anatase (titanium dioxide) | r2SCAN meta-GGA | cell volume per atom 11.4 Å³ per atom [lab value: volume 11.36 Å³/atom (diffraction)]
Ge4SSeTe2, two-dimensional crystal, biaxial in-plane strain ε = +1.6% | vdW-DF-cx | ionization energy 4.61 eV
PbMn2SeTe2 [Imm2] | DFT-LDA | cell volume per atom 31.4 Å³ per atom
Si7C [Amm2] | DFT (PBEsol) | calculated energy gap 0.00 eV
hexagonal Zr4Al3C6 [P6_3/mmc] | MACE-MPA-0 (machine-learned potential) | E_f -0.64 eV/atom
rhombohedral AlInN2 [R-3m] | SCAN | calculated energy gap 2.09 eV [lab value: Al0.5In0.5N (alloy, wurtzite, P63mc): optical gap 2.56 eV (film, sputtered on sapphire, degenerate n-type 10^20-10^21 cm-3, Burstein-Moss shifted)]
C [P43212] | non-SCC DFTB (tight binding) | polycrystalline longitudinal elastic wave velocity vl 16.80 km s⁻¹ | polycrystalline transverse sound velocity 11.36 km s⁻¹ | Debye temperature from elastic wave velocities 2063 K [lab value: C (Fd-3m): Debye temperature 2250 K (compiled low-temperature limit); C (diamond, Fd-3m): longitudinal speed of sound 18.2 km/s (298 K), transverse speed of sound 12300 m/s]
trigonal AlYO3 [P3m1], (0001) in-plane biaxial strain of -1% | DFT (PBEsol) | unit-cell edge length a 3.283 Å | lattice parameter c 6.306 Å | theoretical density 4.623 g/cc | mean nearest-neighbour distance 1.956 Å | smallest first-neighbour distance of aluminum 1.778 Å | longest center-to-vertex distance in the Al coordination polyhedron 1.908 Å [lab value: unstrained AlYO3 (orthorhombic perovskite, Pnma): density 5.35 g/cm³]
orthorhombic Pb3SSe2 [Immm] | TPSS | calculated Eg^dir 0.413 eV
cubic ZrCo2Sn [Fm-3m], at the lattice parameters of TiCo2Sn | vdW-DF-C09 (remark: doubtful: the smearing may have much effect on the result) | density of states N(E) averaged over approximately EF ± 0.2 eV 0.828 states/eV per atom | ⟨vF⟩ 2.224 10⁵ m/s | spin polarisation in the vicinity of the Fermi level -20.44 % | largest atomic spin magnetic moment 0.730 μ_B
Ti2V2Si3Pd [Pm], +1% uniaxial strain along [001] | DFT (PBE) | calculated energy gap 0.00 eV
WN [P63mc] | DFT (PBEsol) | theoretical density 14.23 g/cc | mean nearest-neighbour distance 1.986 Å | unit-cell edge length a 2.885 Å | lattice parameter c 6.405 Å | shortest interatomic distance involving W 1.986 Å [lab value: WN (phase not stated): density 15940 kg/m³]
Al8P3As5 [Cm], Cm order with 33% unlike pairs | PET-MAD-S 1.6 (machine-learned potential) | cell volume per atom 22.0 Å³ per atom
NbCuBr2F [P2/m] | DFT (PBEsol) (remark: doubtful: a missing or small moment may come from starting with too little spin, or none) | density of states N(E) averaged over approximately EF ± 0.2 eV 0.803 states/eV per atom
rhombohedral Mg2SnGeO6 [R3] | MACE-MPA-0 (machine-learned potential) (remark: without LO-TO splitting) | highest Γ-point phonon frequency 633 cm⁻¹
ZrSnS4, two-dimensional crystal | r2SCAN meta-GGA | ionization energy 6.94 eV